Simulation summary

When Cs3Sc3Mo2S10 (space group C2/m) is calculated with r2SCAN+rVV10, the volume is 25.3 Å³/atom.
We ran TASK on CsAg5Te3 (space group P42/mnm) and found that its calculated band gap is 0.54 eV.
When K2Cr3Cl2F6 (space group P21/c) is calculated with r2SCAN+U, the volume is 17.6 Å³/atom. In experiments on K2Cr3Cl2F6 (P21/c), the volume is 17.41 Å³/atom (293 K, diffraction).
When Fe2O(PO4) (space group I41md) is calculated with a study of an altermagnet's splitting in HSE06 (with r2SCAN+U's k-mesh correction), the mean altermagnetic splitting in HSE06 is 0.297 eV.
When TiIr7B (space group P4/nmm) is calculated with PBE, the calculated band gap is 0.00 eV.
We ran r2SCAN+U on CaVO2 (space group R-3m) and found that its magnetic moment is 0.00 μB/atom.
When K5Na7O6 (space group P1) is calculated with r2SCAN, the density is 2.41 g/cm³, the energy above competing phases is 49 meV/atom and the cohesive energy is 2.83 eV/atom.
We ran r2SCAN+D4 on C2H6SBr4 (space group P21/m) and found that its volume is 18.0 Å³/atom.
We ran HSE06 on YBO2Se (space group Cmc21) and found that its calculated band gap is 3.28 eV. Experiment gives it a band gap of 3.45 eV (optical).
When VCoSbAs (space group P3m1) is calculated with r2SCAN, the density is 7.51 g/cm³, the cohesive energy is 3.95 eV/atom and the states at Fermi level is 0.333 per eV per atom.
When gallium(III) arsenate (space group I41md) is calculated with PBE, the density is 5.76 g/cm³ and the cohesive energy is 4.38 eV/atom. As measured, GaAsO4 (hexagonal, P3121) has a density of 4.2 g/cm³.
When Ni4As3P5 (space group R3) is calculated with r2SCAN, the mismatch between the filled Ni d states and copper's is 0.10 eV.
We ran r2SCAN+rVV10 on BaPt(CN)4 (space group C2/m) and found that its volume is 23.5 Å³/atom.
When K4La7Cl25 (space group Pm) is calculated with r2SCAN, the calculated least direct gap is 3.97 eV.
We ran PBE on CsAg3S2 (space group C2/m) and found that its volume is 25.2 Å³/atom. Measurements on it find a volume of 24.09 Å³/atom (diffraction).
When PbMg6O8 (space group Cmmm) is calculated with HSE06, the calculated band gap is 3.52 eV.
When SrPtH2 (space group R-3m) is calculated with HSE06, the calculated band gap is 1.87 eV.
When As2Te2Se (space group R3m) is calculated with HSE06, the calculated least direct gap is 0.60 eV.
When Cs2LiYBi2 (space group P-4m2) (start: HSE06) is calculated with G0W0 from HSE06, the least direct gap by G0W0 from HSE06 is 2.33 eV and the excess of the least direct gap over the band gap by G0W0 from HSE06 is 0.08 eV.
We ran r2SCAN+U on Fe5Ti2O10 (space group P1) and found that its formation energy is -2.16 eV/atom.
When HgBO2 (space group C2/c) is calculated with HSE06, the calculated band gap is 3.52 eV.
When GdAl2C (space group R-3m) is calculated with r2SCAN, the volume is 18.8 Å³/atom.
We ran HSE06 on TlLaS2 (space group R-3m) and found that its calculated least direct gap is 3.20 eV.
When MgOsGe2 (space group Immm) is calculated with r2SCAN, the magnetic moment is 0.00 μB/atom.